DFT results

compound  space group  case  theory  remark  result  experimental value
CaAl4  I4/mmm  (100) surface, 10.7 Å film  PBEsol+D4  -  work function φ 3.89 eV  -
antiperovskite SnCa3O  -  Bi on the Sn site (BiSn), 12.5% Bi  r2SCAN  doubtful  total spin moment per cell 0.498 μB; maximum spin magnetic moment on a single atom 0.009 μB  -
Mg2YPt9  P4/mmm  Ca substituting for Mg, 1 in 4  r2SCAN+SOC  doubtful: it includes the strain energy of another functional's geometry  ΔE_sub 0.08 eV  -
m-HfO2(110) surface  -  7.2 Å film  HSE12  -  computed band gap E_g 5.83 eV  bulk HfO2 (P21/c): band gap = 5.9 eV
Au6Sr2Ba  P6/mmm  -  PBEsol  without LO-TO splitting  highest optical phonon frequency at Γ 137 cm-1  -
Tl3BO3  P63/m  neutral O vacancy (VO), 28-atom cell, from the pure elements  HSE06  doubtful: it includes the strain energy of another functional's geometry  formation enthalpy 4.81 eV  -
CdI2-type HfTe2  -  -  r2SCAN+rVV10  -  average DOS within approximately ±0.4 eV of the Fermi level 0.210 states/eV per atom  -
YFe2AsP  Fmm2  -  r2SCAN  -  average DOS within approximately ±0.4 eV of the Fermi level 0.450 states/eV per atom  -
SnS2  I41/amd  -  HSE06  -  computed max. energy gap near E_F 2.093 eV; computed energy of the lowest unoccupied state relative to the highest occupied state 2.093 eV  SnS2 (P-3m1): band gap = 2.2 eV (298 K, direct)
SrTeSe  Cc  -  rev-vdW-DF2  doubtful: it includes the strain energy of another functional's geometry  ΔE_mix vs. C2/c SrSe2 and C2/c SrTe2 -4.699 meV per atom  -
Ca2Pd3NiAs4  P-4m2  neutral Ni interstitial, 30-atom cell, from the pure elements  r2SCAN+rVV10  -  formation enthalpy 1.01 eV  -
CuScCaSe3  Cmcm  -  optB88-vdW  -  computed max. energy gap near E_F 0.746 eV; computed energy of the lowest unoccupied state relative to the highest occupied state 0.746 eV  -
Cu2InSe2S  Cc  (010) surface, 17.6 Å film  PET-OMat-S (machine-learned potential)  -  surface energy per unit area 0.39 J m⁻²  -
CuAu-ordered CuInS2  P-4m2  Ge substituting for In, 1 in 8  HSE06  doubtful: it includes the strain energy of another functional's geometry  ΔE_sub 1.96 eV  -
CoAgRb2Cl6(10-10) surface  P-3m1  17.8 Å film  TM  doubtful: it includes the strain energy of another functional's geometry  surface energy per unit area 0.15 J m⁻²  -
Tl2O2ClBr  Pmm2  -  LAK  -  hole eff. mass (directional harmonic avg.) 1.925 mₑ  -
ordered Sn0.5Ge6.5C  Cm  neutral C vacancy (VC) (site 1 of 2), 48-atom cell  HISS  -  average DOS within approximately ±0.4 eV of the Fermi level 0.133 states/eV per atom  -
PdRh2Ti3(110) surface  P4/mmm  8.2 Å film  MACE-MPA-0 (machine-learned potential)  -  surface energy per unit area 1.78 J m⁻²  -
Al3Ga2N2P3  P1  neutral Ga vacancy (VGa) (next to 3 N and 1 P), 30-atom cell, from the pure elements  SevenNet-l3i5 (machine-learned potential)  -  formation enthalpy 2.04 eV  -
RuPdGa2  P4/mmm  -  HSE06  doubtful: it includes the strain energy of another functional's geometry  formation energy from the elements -0.69 eV per atom  -
ordered Sn0.2Ge0.8  Imma  Sb on the Sn site (SbSn), 1 in 6  PBEsol  -  average DOS within approximately ±0.4 eV of the Fermi level 0.203 states/eV per atom  -
BiK3As6Se12  P-3  neutral Se interstitial (Se_i), 44-atom cell, from the pure elements  PBEsol+D3  doubtful: it includes the strain energy of another functional's geometry  formation enthalpy 0.31 eV  -
PtSbSe  Pmn21  (110) surface, 9.6 Å film  optB88-vdW  doubtful: it includes the strain energy of another functional's geometry  surface energy per unit area 0.61 J m⁻²  -
TaLi7O6  R3  Na on the Li site (NaLi) (site 2 of 3), 1 in 14  HSE06  -  ΔE_sub 1.48 eV  -
Ni5U  F-43m  neutral antisite U on the Ni sublattice (UNi) (6-fold site), 24-atom cell  PBEsol  -  computed energy of the lowest unoccupied state relative to the highest occupied state 0.000 eV  -
Sr3SiO  Pnma  -  r2SCAN  -  lattice parameter a 7.153 Å; unit-cell parameter b 10.11 Å; c-axis length 7.131 Å; density 3.954 g/cm³; mean NN distance 2.688 Å; average bond length from Si to its 8 closest atoms 3.378 Å  a = 7.117 Å (structure determination, on the paper's own axes)
Co2NiCu2  I4mm  -  MACE-MPA-0 (machine-learned potential)  -  lowest zone-center optical phonon frequency (negative if imaginary) 107.8 cm-1  -
Cu2TeBr6  R-3  -  rVV10  -  effective mass of electrons 0.47 mₑ  -
Al2Ga3Y(11-20) surface  P-3m1  4.5 Å film  r2SCAN  -  mean NN distance 2.670 Å; slab thickness between the outermost nuclei 2.510 Å; minimum nearest-neighbour distance 2.559 Å  -
Hf3Zr3CN3  P1  neutral Hf vacancy (site 3 of 3), 30-atom cell  r2SCAN+rVV10  -  average DOS within approximately ±0.4 eV of the Fermi level 0.434 states/eV per atom  -
CsCuAs  C2/m  -  PBEsol  -  lowest zone-center optical phonon frequency (negative if imaginary) 33.52 cm-1  -
InZn3Sr2Ge4  P-4m2  -  PET-OMat-S (machine-learned potential)  -  bulk elastic modulus 50 GPa  -